Boltzmann equation in r²SCAN, with Te's mass set to 54 predicts that Sc$_{2}$GeTe (R$\bar{3}$m) (temperature: 300, mass of: Te, mass: 54.0) (remark: without scattering by electrons; metallic, and in good metals electrons carry most of the heat; the lattice part leaves out scattering by electrons, so may be too high) has a b-axis lattice thermal conductivity at 300 K (BTE, r2SCAN) with the atomic mass of one element changed of 17.93 W/(m·K) and a κ$_{L}$ along c at 300 K (r2SCAN BTE, mass of one atomic species changed) of 15.13 W/(m·K). DFT-r2SCAN predicts that Pd$_{4}$Au$_{3}$Al (I4/mmm) has a bulk modulus B$_{0}$ of 170 GPa. DFT-HSE06 predicts that half-Heusler TiPtSn has a volume of 19.5 A^3/atom. Experiment gives TiPtSn (F-43m) a volume of 19.48 Å³/atom (diffraction). r²SCANh predicts that CaGeO$_{3}$ (I4$_{1}$/a) has a volume of 12.0 A^3/atom. Measurements on CaGeO3 (Pnma) find a volume of 10.32 Å³/atom (diffraction).